Calculated properties

At the PET-OMat-S (machine-learned potential) level, SrCaSiGeN2 (Pm, monoclinic) shows a bulk modulus of 73 GPa.

According to PBEsol, Sc10BC (C2/m) has a density of 3.095 g/cm³, a mean distance to the nearest neighbour of 2.728 Å, a lattice constant a of 26.91 Å, a lattice constant b of 3.238 Å, a lattice constant c of 5.829 Å and a β of the conventional cell of 93.61 °.

According to PBEsol, neutral interstitial lithium (Li_i) in CsMnTe2 (P-1, triclinic) (32-site supercell) (remark: doubtful) has a net spin moment of the cell of 0.272 μB and a largest spin moment on one atom of 3.585 μB.

At the LDA level, SrAg2Te2 (P-3m1, trigonal) shows a mean electron mass of 0.08 electron masses.

At the HSE06 level, the (001) surface of TiGa2 (I4_1/amd, tetragonal) (12.1 Å thick film) (remark: doubtful: it includes the strain energy of another functional's geometry) shows a surface energy of 1.39 J/m².

At the PBEsol level, La2Ag2SiSn (P3m1, trigonal) (remark: without LO-TO splitting) shows a top optical phonon of 235 cm⁻¹.

At the rev-vdW-DF2 level, NiAs-type ScTe (P6_3/mmc, hexagonal) shows a density of states within about 0.4 eV of the Fermi level of 0.826 states/eV per atom.

According to PBEsol, a neutral phosphorus vacancy (V_P) in Ti4C2SbP (P-6m2, hexagonal) (32-site supercell) has a density of states within about 0.4 eV of the Fermi level of 0.540 states/eV per atom.

At the N12 level, the (100) surface of UO3 (P2_12_12_1, orthorhombic) (13.0 Å thick film) (remark: doubtful: it includes the strain energy of another functional's geometry) shows a surface energy of 0.51 J/m².

According to vdW-DF2, La4Zn2In (R-3m) has a density of states within about 0.4 eV of the Fermi level of 1.118 states/eV per atom.

At the OFR2 level, a neutral nitrogen vacancy (V_N) (site 4 of 4) in In3Al3B2N8 (Cmm2, orthorhombic) (32-site supercell) shows a net spin moment of the cell of 1 μB and a largest spin moment on one atom of 0.107 μB.

According to HSE06+D3(BJ), a tellurium-for-sulfur substitution (Te_S) (site 1 of 5) in Sn3PtS5Se3 (Pm, monoclinic) (sublattice concentration 1/10) has a computed widest gap near the Fermi level of 1.282 eV and a computed gap between filled and empty levels of 1.282 eV.

According to GFN1-xTB (tight binding), lonsdaleite (C) has a volume of 5.6 Å³ per atom. Measurements on it find a volume of 5.56 Å³/atom (diffraction).

At the PBEsol level, a phosphorus-for-nitrogen substitution (P_N) in Ca2PtAuN (P4/mmm, tetragonal) (sublattice concentration 1/8) shows a density of states within about 0.4 eV of the Fermi level of 0.433 states/eV per atom.

At the r²SCAN level, CsTeSe3 (P2_1/c, monoclinic) shows a computed band gap of 1.01 eV.

According to HSE12s, a sheet of HfZrTaS6 (P312) (1 layer) has a computed band gap of 0.00 eV.

According to r²SCAN, a europium-for-barium substitution (Eu_Ba) in Ba2MgAu6Al (R-3m, rhombohedral) (sublattice concentration 1/6) has a density of states within about 0.4 eV of the Fermi level of 0.550 states/eV per atom, a spin polarisation near the Fermi level of 30.65 %, a net spin moment of the cell of 7.092 μB and a largest spin moment on one atom of 6.571 μB.

According to LDA, Sn substituting for Ta in monoclinic LaTaO4 (P21/c) (1 in 4) has a net spin moment of the cell of 0.983 μB and a largest spin moment on one atom of 0.137 μB.

At the PBEsol level, a slab model of the (010) surface of Bi5Sb7 (~13 Å slab cut parallel to the {11-20} planes of the hexagonal parent structure) shows an ionization potential of 4.33 eV.

At the mBEEF level, LaRhPdGa2 (P4/nmm, tetragonal) shows a density of states within about 0.4 eV of the Fermi level of 0.511 states/eV per atom.

According to HISS+SOC, the (100) surface of LaSc2Al2 (P4/mbm, tetragonal) (12.8 Å thick film) has a density of states within about 0.2 eV of the Fermi level of 0.638 states/eV per atom.

According to r2SCAN+rVV10, the (10-10) surface of Ta2Co3Sn (P6_3/mmc, hexagonal) (8.6 Å thick film) has a density of states within about 0.2 eV of the Fermi level of 1.177 states/eV per atom.

At the r²SCAN level, a cobalt-for-aluminum substitution (Co_Al) in FeSi-type PtAl (sublattice concentration 1/16) shows a substitution energy of 2.47 eV.

According to LDA, Ti3Si2Ge4 (C2) (remark: doubtful: it includes the strain energy of another functional's geometry) has an energy of mixing from TiSi2 and TiGe2 in the P6222 structure of 16.60 meV/atom.

At the r²SCAN level, a molybdenum-for-aluminum substitution (Mo_Al) in Al6Ge5 (R-3c, rhombohedral) (sublattice concentration 1/24) shows a lattice constant a of 11.36 Å, a lattice constant c of 11.63 Å, a mean distance from the doped site to its 5 nearest neighbours of 2.608 Å and a change in volume per atom of -0.788 %.

According to HSE06+BSE, LaLuGa2O6 (R32, rhombohedral) has a refractive index at 589 nm with excitons of 2.167.

According to r2SCAN+D3(BJ)-ATM, the (10-10) surface of MgY4Zn2Al (R-3m) (5.9 Å film) has a surface energy of 1.34 J/m².

According to r2SCAN+D3(BJ)-ATM+SOC, Ti2MoRu (P4/mmm, tetragonal) has a density of states within about 0.4 eV of the Fermi level of 0.827 states/eV per atom.

According to PET-OMat-S (machine-learned potential), a tellurium-for-sulfur substitution (Te_S) in Cu2B2SSe3 (C2, monoclinic) (sublattice concentration 1/4) has a substitution energy of 1.34 eV.

At the LDA level, N substituting for C in Mn2ZnC (P63/mmc) (25% N) shows a density of states within about 0.4 eV of the Fermi level of 0.568 states/eV per atom, a spin polarisation near the Fermi level of -10.75 %, a net spin moment of the cell of 15.88 μB and a largest spin moment on one atom of 2.182 μB.

At the r²SCAN level, a neutral copper vacancy (V_Cu) in HfAuCu4 (F-43m, cubic) (supercell size: 24 atoms, reference: pure elements) shows a defect formation energy of 0.97 eV.

At the PBEsol level, a tin-for-aluminum substitution (Sn_Al) in Pt2Al (Pnma, orthorhombic) (sublattice concentration 1/8) shows a substitution energy of 1.65 eV.